formula, space group, case, measured, theory, remark, result
NiLi6, C2/m, -, -, r²SCAN, -, density of states within about 0.4 eV of the Fermi level 0.425 states/eV per atom
FrTl2In intermetallic, P21/m, "neutral V_{In} center, 32-atom cell, μ_i = μ_i(pure element)", -, SG4, doubtful: it includes the strain energy of another functional's geometry, defect formation energy 0.47 eV
Al3B3P4As2, P3m1, "neutral V_{B} center (next to 4 P), 48-atom cell, μ_i = μ_i(pure element)", -, PET-OMat-S+D3(BJ) (machine-learned potential), -, defect formation energy 2.03 eV
TiNbV intermetallic, P4/nmm, -, "TiNbV (alloy, Im-3m): Poisson's ratio = 0.36 (Hill average of constants from in-situ neutron diffraction)", PBEsol, -, elastic constant C33 207.9 GPa; elastic constant C44 21.33 GPa; Poisson's ratio (Hill average) 0.400; longitudinal speed of sound in a polycrystal 5.376 km/s; transverse speed of sound in a polycrystal 2.199 km/s; elastic Debye temperature 296.1 K
Rh2AsSb, P21/c, "Bi substituting for As, 25% Bi", -, r²SCAN, -, density of states within about 0.4 eV of the Fermi level 0.436 states/eV per atom
ordered Mg0.25Hg0.75S, P-43m, "Cu_{Mg} center, sublattice concentration 1/4", -, PBEsol, -, substitution energy 2.70 eV
Ga7AlP2As6, R3m, "Si_{Ga} center (site 6 of 7), sublattice concentration 1/21", -, r²SCAN, doubtful, substitution energy 1.79 eV
Cu4In intermetallic, C2/c, "Sn_{In} center, sublattice concentration 1/6", -, r²SCAN, -, substitution energy 0.17 eV